Simulation summary

* cubic TiRh$_{3}$ (Pm-3m): DFT (PBEsol) volume 14 Å³ per atom [experiment: volume 13.96 Å³/atom (diffraction)]
* MnCo2Ni (P4mm): WC calculated band gap 0.0 eV